DFT-PBEsol predicts that ScHg₂Se₃F (space group P6̄m2) has a formation enthalpy of -1.06 eV per atom. DFT-r2SCAN predicts that TiNbC₂ (space group Imma) has a mean atomic volume of 10.7 Å3/atom. PBE+D3(BJ) predicts that ordered MoS₁.₅Se₀.₅ (space group P3̄m1) (+3% shear strain between [1-100] and [11-20]) (remark: doubtful) has an electron effective mass m* of 0.71 m_0. PET-OMAD-S (machine-learned potential) gives NbZrTi₂Si₄ (space group Pmmm) (+0.8% uniaxial strain along [001]) a mean atomic volume of 15.5 Å3/atom. GFN1-xTB (tight binding) gives ordered Sn₀.₁Si₀.₄Ge₀.₅ (space group I4̄m2) (remark: doubtful: the gap is so narrow that the bands may be inverted) a hole effective mass (harmonic mean over directions) of 0.147 m_0. DFT-PBE predicts that YTiGe (space group P4/nmm) has a formation enthalpy of -0.70 eV per atom. Stillinger-Weber (force field) gives ordered HgSe₀.₄Te₀.₆ (space group I4̄m2) an incompressibility of 46 GPa. PET-OMat-S (machine-learned potential) predicts that InGe₂SbTe₅ (space group P3m1) (remark: doubtful: it includes the strain energy of another functional's geometry) has a formation enthalpy of -0.15 eV per atom. DFT-PBE predicts that Sr2HfZrO6 (space group P4/mmm) has a mean atomic volume of 14.4 Å3/atom. When NaF (NaCl structure, Fm-3m) at ambient pressure is measured, the band gap is 11.6 eV. DFT-HSE06 predicts that B1 NaF (at 6 GPa) has a calculated band-gap energy of 9.27 eV. DFT-PBEsol predicts that WNbO4 (space group Cmmm) (-1.5% uniaxial strain along [010], other dimensions held) has a mean nearest-neighbour distance of 1.973 Å, a minimum first-shell distance around O of 1.952 Å and a longest O–neighbour distance in the first coordination sphere of 2.062 Å. GW (G0W0 from PBE) gives ordered Ga₀.₅Al₀.₅N (space group P3m1) (-2.4% biaxial strain in the (11-20) plane) a calculated minimum direct band gap of 4.093 eV. Experiment gives CdCr2Se4 (Fd-3m) a = 10.721 Å (spinel) and a density of 5.68 g/cm³ (spinel). DFT-PBE gives spinel CdCr2Se4 (space group Fd-3m) an a-axis lattice constant of 10.87 Å, a density of 5.511 g cm⁻³ and a mean nearest-neighbour distance of 2.571 Å. DFT-PBE gives cubic Ba2BiTaO6 (space group Fm-3m) (+2% uniaxial strain along [001]) an elastic strain energy of 3.933 meV atom⁻¹ and an applied uniaxial stress (σ > 0 for tension) of 3.961 GPa. DFT-r2SCAN gives skutterudite IrSb₃ (+0.8% uniaxial strain along [111]) an elastic strain energy of 0.797 meV atom⁻¹ and an applied uniaxial stress (σ > 0 for tension) of 1.249 GPa. DFT-r2SCAN predicts that TiS2 (space group P-3m1) (+1.5% biaxial strain in the (0001) plane, other dimensions held) (remark: doubtful) has a density of states N(E) averaged over approximately E_F ± 0.2 eV of 0.067 states/eV per atom. Measurements on HfO2 (Fm-3m) find a volume of 11.15 Å³/atom (diffraction). PET-MAD-S 1.6 (machine-learned potential) predicts that cubic HfO₂ has a mean atomic volume of 10.8 Å3/atom. In the lab, TiNi3 (P63/mmc) shows a formation enthalpy of -140.16 kJ/mol, or -0.36317 eV/atom (298 K). SevenNet-l3i5 (machine-learned potential) gives gamma′-TiNi₃ a formation enthalpy of -0.48 eV per atom. SCAN predicts that CoZnO₂ (space group P3m1) (P3m1 order with 33% unlike pairs) has a net magnetic moment μ of 0.75 μ_B/atom. Experiment gives GaAlO3 (alloy, R-3c) a band gap of 6.45 eV (film, XPS energy-loss onset). DFT-PBEsol predicts that GaAlO₃ (space group Cm) (-2% uniaxial strain along [001]) has a calculated minimum direct band gap of 3.238 eV. DFT (LDA) predicts that a freestanding sheet of ordered Cd₀.₅Zn₀.₅Cl₂ (+2.4% biaxial strain in its plane) has a calculated minimum direct band gap of 3.929 eV. Experiment gives MgSiO3 (R-3) a volume of 8.75 Å³/atom (diffraction). DFT (LDA) predicts that akimotoite (MgSiO₃) (space group R3̄) has a mean atomic volume of 8.6 Å3/atom. PET-OMAD-S (machine-learned potential) gives InSbPAs (space group Pmm2) (+1.5% biaxial strain in the (010) plane, other dimensions held) an elastic strain energy of 3.220 meV atom⁻¹ and an average in-plane stress (tensile positive) of 1.357 GPa. HSE06@PBE predicts that SnSe2O6 (space group Pa-3) has a calculated band-gap energy of 4.70 eV.